Computed values

PET-MAD-S 1.6 (machine-learned potential) run on trigonal Hg3Zn3SeTe5 (P3m1) (remark: without LO-TO splitting) finished: highest Γ-point phonon frequency = 193 1/cm
HSE06 run on M'-GdTaO4, +3% shear strain between [010] and [100] (remark: without LO-TO splitting) finished: highest Γ-point phonon frequency = 821 1/cm
Tersoff (force field) run on orthorhombic ordered Si0.5Ge0.5 (Amm2), +3% shear strain between [100] and [001] (remark: without LO-TO splitting) finished: highest Γ-point phonon frequency = 502 1/cm; vs measured: Si0.5Ge0.5 (diamond-type random alloy, Fd-3m): highest zone-centre phonon 490 cm⁻¹ (film, 300 K, Raman scattering)
PBEsol run on tetragonal Sr2ScTaO6 (P4/mmm) (remark: without LO-TO splitting) finished: highest Γ-point phonon frequency = 845 1/cm
r2SCAN run on rhombohedral Pd2CuSn4 (R-3m), at 4 GPa (remark: without LO-TO splitting) finished: highest Γ-point phonon frequency = 234 1/cm
SevenNet-0 (machine-learned potential) run on BeCdZn2Se4 (R3m) (remark: without LO-TO splitting) finished: highest Γ-point phonon frequency = 513 1/cm
PBEsol run on rhombohedral KLi6PO6 (R-3m) (remark: without LO-TO splitting) finished: highest Γ-point phonon frequency = 697 1/cm
PBEsol run on monoclinic ordered AgGaS0.5Te1.5 (C2) (remark: without LO-TO splitting) finished: highest Γ-point phonon frequency = 307 1/cm
PBEsol run on ZrTi4VN6 (P3m1) (remark: without LO-TO splitting) finished: highest Γ-point phonon frequency = 602 1/cm
MACE-MPA-0 (machine-learned potential) run on orthorhombic NbTi3Si2Ge2 (Pmmm) (remark: without LO-TO splitting) finished: highest Γ-point phonon frequency = 332 1/cm
PBEsol run on tetragonal CuCdSn2Sb4 (I-4) (remark: without LO-TO splitting) finished: highest Γ-point phonon frequency = 202 1/cm
r2SCAN run on orthorhombic Ba2CoO3 (Immm) (remark: without LO-TO splitting) finished: highest Γ-point phonon frequency = 481 1/cm